r²SCAN+rVV10 gives a surface Ni atom (bonded to 6 Al and 4 Ni, and to Ga of the adsorbate; 0.2 Å below the adsorbate-free surface's top heavy atom; one of 2 alike) beside reacted GaEt3 (split into C4H10Ga (on Al and Ni) and C2H5 (on Al and Ni)) on bare, unpassivated (110) NiAl (coverage = 1.08/nm2) (remark: other products may be lower) a shortest bond length Ni-Al of 2.39 Å, a longest bond length Ni-Al of 2.50 Å, a shortest bond length Ni-Ni of 2.75 Å, a longest bond length Ni-Ni of 2.93 Å and a bond length Ni-Ga (to the adsorbate) of 2.51 Å.
DFT-HSE06 gives Al-doped polar orthorhombic (Pca2_1) ZrO2 with Al on 6.25% of cation sites, compensating vacancies on 1.56% and uncompensated vacancies on 1.56% of the O sites (zero stress, single Zr30Al2O62 SQS, single domain, axis 1 ∥ long axis, axis 3 ∥ P (fluorite reference)) (remark: not checked against measurements) an elastic constant C44 of 73 GPa, an elastic constant C55 of 51 GPa and an elastic constant C66 of 96 GPa.
r²SCAN+rVV10 gives the reaction [C2H5O]* + Ru(dmbd)(CO)3 → [C2H5O]Ru(dmbd)(CO)2* + CO (Ru(dmbd)(CO)3 = tricarbonyl(2,3-dimethylbutadiene)ruthenium) at a full inhibitor layer of ethanol (bound by EtOH → C2H5O* + ½ H2; 6.7 per nm²), less one molecule per cell, on pristine (100) surface of TiN (supercell area of 1.78 nm²) (remark: not checked against measurements; a higher saddle may lie on the way; an unconfirmed saddle) a transition-state energy (relative to the separated reactants) of 2.00 eV.
DFT-PBEsol predicts that Cu on Nb's site next to a vacancy of Nb in Nb (space group Im-3m) (in the lowest form on its migration path) (remark: this method missed its lab check) has a lowest principal value of the elastic dipole (positive if it expands the crystal) of -16.6 eV, a middle principal value of the elastic dipole (positive if it expands the crystal) of -16.6 eV and a highest principal value of the elastic dipole (positive if it expands the crystal) of -13.8 eV.
optB88-vdW//r²SCAN+rVV10 gives the reaction [C2H3O2]* + TiCl4 → Cl* + [C2H3O2]TiCl3* at a full inhibitor layer of acetic acid (bound by AcOH → C2H3O2* + ½ H2; 7.6 per nm²) on bare Ru(0001) (1.57 nm² cell) (remark: not checked against measurements; the adsorbed precursor is ionized, so this holds only at about one per cell) an activation barrier (from the adsorbed state) of 2.00 eV.
HSE06+rVV10 on r²SCAN+rVV10 geometries predicts that one Ru atom on free-standing monolayer h-BN with a single B vacancy, at 2% biaxial tension (remark: not checked against measurements; leaving the opening costs more) has a barrier to pass through the sheet from where it lands of 1.66 eV.
transition-state theory on rev-vdW-DF2 on r²SCAN+rVV10 geometries gives one Ne atom in amorphous SiOCN network in which 11% of the atoms are hydrogen (simulation cell Si40O40N18C10H14) (remark: not checked against measurements; the glass is a bond-switching model; uncertain by an order of magnitude or more; a real film may be far more permeable; in some cells the top is approximate, as no saddle converged) a log10 of the permeability in mol/(m s Pa) (dilute gas, 25 °C, median over 5 cells) of -21.2, a log10 of the permeability in mol/(m s Pa) (dilute gas, 200 °C, median over 5 cells) of -18.5 and a log10 of the permeability in mol/(m s Pa) (dilute gas, 400 °C, median over 5 cells) of -17.0.
r²SCAN+rVV10 gives the reaction [C5H4N]* + HfCl4 → Cl* + [C5H4N]HfCl3* at a full inhibitor layer of pyridine (bound by pyridine → C5H4N* + H*; 3.8 per nm²), less one molecule per cell, on clean (001) surface of C54-TiSi2 (supercell area of 1.57 nm²) (remark: not checked against measurements; the slab has a lower form; the top may be a constrained point on the way into the layer) a transition-state energy (relative to the separated reactants) of -0.06 eV.
transition-state theory on ωB97M-V//r²SCAN+rVV10 gives the etch step H2O2(g) → H2O (near the surface, with no covalent bond to it) + O (on the site's own Si and its neighbour Si), with the surface's Si-Si parted (the first reaction of H2O2 near the Si-H end group's bond of (*Si)2(*SiH)SiH) on Si(100)(2×1)-H, one H atop each dimer atom (cell area 1.18 nm²) (remark: r2SCAN+rVV10 missed its lab check on barriers; another bond may react more easily) a log10 of the rate of crossing the barrier in s⁻¹ (from the gas at 1 Torr, per free site, 25 °C) of -17.6, a log10 of the rate of crossing the barrier in s⁻¹ (from the gas at 1 Torr, per free site, 250 °C) of -8.9, a log10 of the rate of crossing the barrier in s⁻¹ (from the gas at 1 Torr, per free site, 600 °C) of -4.1, a log10 of the rate constant of crossing the barrier in s⁻¹ (from the adsorbed state, 25 °C) of -11.8, a log10 of the rate constant of crossing the barrier in s⁻¹ (from the adsorbed state, 250 °C) of -1.4 and a log10 of the rate constant of crossing the barrier in s⁻¹ (from the adsorbed state, 600 °C) of 4.1.
DFT-r2SCAN predicts that B_Si at the CoSi2(111)/Ru(0001) coincidence interface (Si-terminated CoSi2) (1 solute per 0.86 nm², 7:13 surface unit cell match, twist angle 5.2°, Ru strain 2% and 2%) (remark: not checked against measurements; an idealized interface, with no sites tried inside the Ru) has a segregation energy from a substitutional site in bulk CoSi2 (negative if bound) (most stable site) of -1.11 eV.
B2GP-PLYP-D3(BJ)//ωB97X-D3(BJ) predicts that the gas-phase dissociative ionization e⁻ + Sn(OtBu)2 → Sn(OtBu)⁺ + OtBu + 2 e⁻ (remark: not checked against measurements) has a thermochemical threshold energy at 0 K of 9.82 eV.
scalar-relativistic Hartree-Fock gives an isolated pair of neutral Mg atoms (lowest electronic state found, relative to the separate atoms) (remark: not checked against measurements) an interaction energy (0.8 Å apart) of 99.17 eV, an interaction energy (0.9 Å apart) of 62.35 eV, an interaction energy (1 Å apart) of 41.22 eV, an interaction energy (1.1 Å apart) of 28.75 eV, an interaction energy (1.2 Å apart) of 21.10 eV and an interaction energy (1.3 Å apart) of 16.16 eV.
PBE0-D3(BJ)//ωB97X-D3(BJ) predicts that the gas-phase dissociative ionization e⁻ + IrHCl2 → IrHCl + Cl⁺ + 2 e⁻ (remark: not checked against measurements) has a thermochemical threshold energy at 0 K of 16.84 eV.
RPBE gives CaPt5 (space group P6/mmm, #191) a lattice constant a of 5.4317 Å and a lattice constant c of 4.4513 Å. Experiment gives it a = 5.322, c = 4.368 Å.
CCSD(T)//ωB97X-D3(BJ) gives gaseous PtO(OH)2 (name: dihydroxooxoplatinum) (remark: not checked against measurements) a vertical ionization energy of 9.58 eV, an adiabatic ionization energy of 9.48 eV, a vertical electron affinity of 1.32 eV, an adiabatic electron affinity of 2.68 eV and an anion vertical detachment energy of 3.61 eV.
r²SCAN+rVV10 predicts that a coherently strained Zr film on bare ZrN(100) (remark: this method missed its lab check on wetting) has an energy per atom to add monolayer 1 from the unstrained bulk metal (negative if it wets) of -0.08 eV, an energy per atom to add monolayer 2 from the unstrained bulk metal of -0.01 eV, an energy per atom to add monolayer 3 from the unstrained bulk metal of 0.04 eV, a change in surface energy from the first monolayer, against the bulk metal of -0.12 J/m² and a binding energy per atom of the first monolayer against free atoms (positive if bound) of 6.04 eV.
HSE06 ΔSCF on r²SCAN geometries gives an In atom (with a share of the trapped electrons; neighbours O at 2.15, 2.17, 2.28 and 2.40 Å; nearest metal In at 2.83 Å; 1.9 Å from the defect) at an O vacancy (charge 0; the missing O was bonded to 3 In; nearest metals In at 1.8 Å, In at 1.9 Å, In at 2.7 Å, Zn at 3.0 Å and Zn at 3.3 Å) in In-Zn-O in the amorphous phase (In:Zn at. ratio 1:1) (remark: not checked against measurements; a learned potential made the glass) a core-level In 3d binding-energy shift (relative to its element's mean in the defect-free film) of 0.19 eV.
ωB97M-V/SMD//B3LYP-D4 gives the aqueous oxidation of the Ge-Si bond of Ge(SiH3)(OH)2-SiH3 (a cluster model of SiGe) by H2O2 (3 further explicit waters, etchant at 1 mol/L, multistep oxidation) (remark: this method missed its lab check) an electronic energy of the product complex relative to the separated reactants of -501.9 kJ/mol.
r²SCAN on HSE06 geometries predicts that a zinc vacancy in zincite (ZnO) (charge 0, spin 1, about Cs symmetry, nucleus: O with 3 Zn at 1.89 to 1.90 Å, 3.52 Å from the atom with the most spin) has a quadrupole coupling eQVzz/h of ¹⁷O of 3.48 MHz and a net spin on the atom (in its Voronoi cell) of 0.073 electrons.
optB88-vdW//r²SCAN+rVV10 predicts that the reaction GaMe3 → GaMe2* + Me* (GaMe3 = trimethylgallium) on amorphous HfO2 with 6.7 OH/nm² (supercell area of 1.19 nm²) (remark: not checked against measurements; one patch of a glass that a learned potential made) has a reaction energy (from the separated reactants to the adsorbed products) of -0.73 eV.
DFT-PBEsol gives the step along [1-10] on the (110) surface of W (space group Im-3m) (unreconstructed, one layer high, from the vicinal (5 5 -2) surface with terraces 7.9 Å wide, mean over the W atoms with 10 neighbours within 3.28 Å) an outward displacement from the bulk site (normal to the vicinal surface) of -0.08 Å, a mean change in its bond lengths from the bulk of -1.6 % and a centre of its occupied d states (relative to the Fermi level) of -2.50 eV.
r²SCAN+rVV10 gives monoclinic (P21/c) ZrO2 with Cd on 6.25% of the cation sites and compensating vacancies on 3.12% of the O sites (stress-free, one quasi-random Zr30Cd2O62 cell) an effective coordination number of Cd of 5.8, a mean bond length of Cd of 2.255 Å, an effective coordination number of Zr of 6.5, a mean bond length of Zr of 2.136 Å, an effective coordination number of O of 3.4 and a mean bond length of O of 2.142 Å.
DFT-PBEsol gives polar orthorhombic (Pca21) ZrO2 with Y on 6.25% of the cation sites and Nb on 6.25% of the cation sites (stress-free, one quasi-random Zr28Y2Nb2O64 cell, uniform polarization reversal through the tetragonal structure) (remark: not checked against measurements) an energy of the reversed state relative to the start, with the dopants left in place of -3.0 meV per formula unit and a spontaneous polarization (half the charge switched along c) of 53.8 μC/cm².
rev-vdW-DF2//r²SCAN+rVV10 predicts that the etch step (*O)2SiF(OH) + HF(g) → (*O)SiF2(OH) + *OH (HF breaking the Si-O back bond) on α-quartz SiO2(0001) with 9.7 geminal silanols per nm² (1.44 nm² cell) (remark: r2SCAN+rVV10 missed its lab check on barriers) has an activation barrier (from the adsorbed state) of 1.63 eV, a transition-state energy (relative to the separated reactants) of 1.11 eV and a reverse barrier of 1.11 eV.
LAK + Boltzmann transport with a constant mean free path gives V2B3 (space group Cmcm, #63) (r²SCAN meta-GGA geometry, axes labelled b, a, c from longest to shortest) (remark: the same calculation in r2SCAN missed its lab check; the mean Hall coefficient's sign depends on the scattering that is assumed) an ordinary weak-field Hall coefficient at 295 K (negative if electron-like) (field along a) of 0.190 ×10⁻¹⁰ m³/C, an ordinary weak-field Hall coefficient at 295 K (negative if electron-like) (field along b) of 0.771 ×10⁻¹⁰ m³/C, an ordinary weak-field Hall coefficient at 295 K (negative if electron-like) (field along c) of 1.54 ×10⁻¹⁰ m³/C and an ordinary weak-field Hall coefficient at 295 K (negative if electron-like) (averaged over directions) of 0.833 ×10⁻¹⁰ m³/C.
scalar-relativistic MP2 predicts that an isolated neutral Cd–Tl atom pair (lowest-energy state found, with respect to the isolated atoms) (remark: not checked against measurements; lacks spin-orbit coupling, which matters here) has an interaction energy (2 Å apart) of 4.790 eV, an interaction energy (2.2 Å apart) of 1.961 eV, an interaction energy (2.4 Å apart) of 0.690 eV, an interaction energy (2.6 Å apart) of 0.106 eV and an interaction energy (2.8 Å apart) of -0.156 eV.
RPBE on rescaled r²SCAN geometries gives a free-standing 0.69 nm thick (111) film of Al (space group Fm-3m, #225) (thickness: 3 atomic layers, top-side adsorbate: ordered Cl at 7.3 atoms/nm², temperature: 300 K, transport direction: [10-1]) (remark: not checked against measurements; partly reconstructed from the ideal cut; the adsorbed atoms are so close that they probably repel and overlap) a ballistic conductance per width of 13.4 G₀/nm, a ballistic conductance per cross-sectional area of 1.48 ×10¹⁵ S/m², a ratio to the bulk's ballistic conductance per area of 1.03, a ratio to the bulk's conductivity (at the same constant relaxation time) of 0.884 and a ratio to the clean film's ballistic conductance (along the same crystal direction) of 1.25.
DFT (LDA) gives a nanosheet of WS2 with 5 layers arranged as AbA BcB AbA CaC AcA (stacking notation starts at the bottom, capitals mark anions) (remark: not checked against measurements; the LDA lacks long-range dispersion) an interlayer binding energy (per interface) of 12.24 meV/Å².
HSE06 on r²SCAN geometries predicts that an O atom (bonded to 1 In, 1 Ga and 2 Zn; 3.07 Å from the defect) at an O vacancy holding two H (charge +2; as one H on metal and a hydroxyl; the missing O was bonded to 1 In, 1 Ga and 2 Zn; nearest metals Ga at 1.9 Å, Zn at 2.1 Å, Zn at 2.5 Å, In at 2.6 Å and Ga at 3.5 Å) in amorphous InGaZnO4 (cooled at 3 K/ps) (remark: such values missed their lab check; a learned potential made the glass; includes a lasting rearrangement of the glass) has a quadrupole coupling C_Q of ¹⁷O of 2.52 MHz.
r²SCAN+rVV10 predicts that one Ar atom in a-SiN:H ([H] = 20 at.%, cell composition Si44N62H26) (most favorable site in one cell, center to nearest glass atom 2.05 Å before insertion, shortest contact after insertion 2.28 Å for Ar–H, no thermal motion) (remark: the glass is a bond-switching model) has a Bader charge of Ar of -0.03 e, a largest displacement of an atom of the glass of 0.53 Å and a strain energy of the glass of 0.15 eV.
rev-vdW-DF2 predicts that CH3F on Al-terminated RuAl(100) (remark: this method missed its lab check) has an adsorption energy (negative if bound) of -0.30 eV and a formation energy (against CH4(g), HF(g) and H2(g)) of 0.81 eV.
HSE06 on r²SCAN geometries gives a Zn atom (neighbours O at 1.88, 1.97 and 2.01 Å; nearest metal Zn at 2.81 Å; 1.7 Å from the defect) at an O vacancy (charge +1; the missing O was bonded to 1 Ga and 3 Zn; nearest metals Zn at 1.6 Å, Zn at 1.7 Å, Zn at 2.4 Å, Ga at 3.1 Å and Ga at 3.3 Å) in amorphous Ga-Zn oxide (Ga:Zn = 1:1) (remark: a learned potential made the glass; this form is never the stable one in HSE06) a net s spin on the atom (in its PAW sphere) of 0.065 electrons, a net p spin on the atom (in its PAW sphere) of 0.063 electrons and a net d spin on the atom (in its PAW sphere) of 0.006 electrons.